Benchmark for alpha-MnCl2·4H2O

Néel temperature
- calculated, r²SCAN+U+rVV10: 1.8 K
- expt.: 1.73 K (approximate, zero field)
- expt.: 1.66 K (monoclinic)
- expt.: 1.626 K (single crystal, proton resonance)

Formation energy
- calculated, r²SCAN+U+rVV10: -1.215 eV/atom
- expt.: -404 kcal/mol for MnCl2(H2O)4, or -1.17 eV/atom (formation enthalpy)
- expt.: -407 kcal/mol for MnCl2(H2O)4, or -1.177 eV/atom (formation enthalpy, 298 K)
- expt.: -1687.4 kJ/mol for MnCl2(H2O)4, or -1.1659 eV/atom (formation enthalpy, 298 K)
- expt.: -1690.3 kJ/mol for MnCl2(H2O)4, or -1.1679 eV/atom (formation enthalpy, monoclinic)

Density
- calculated, r²SCAN+U+rVV10: 2.14 g/cm³
- expt.: 2010 kg/m³, or 2.01 g/cm³ (monoclinic, 298 K)
- expt.: 2.03 g/cm³ (298 K, X-ray lattice constants)

Curie-Weiss temperature
- calculated, r²SCAN+U+rVV10: -1.8 K
- expt.: -1.79 K (monoclinic)
- expt.: -1.8 K (monoclinic)

Volume
- calculated, r²SCAN+U+rVV10: 10.22 Å³/atom
- expt.: 10.82 Å³/atom (293 K, diffraction)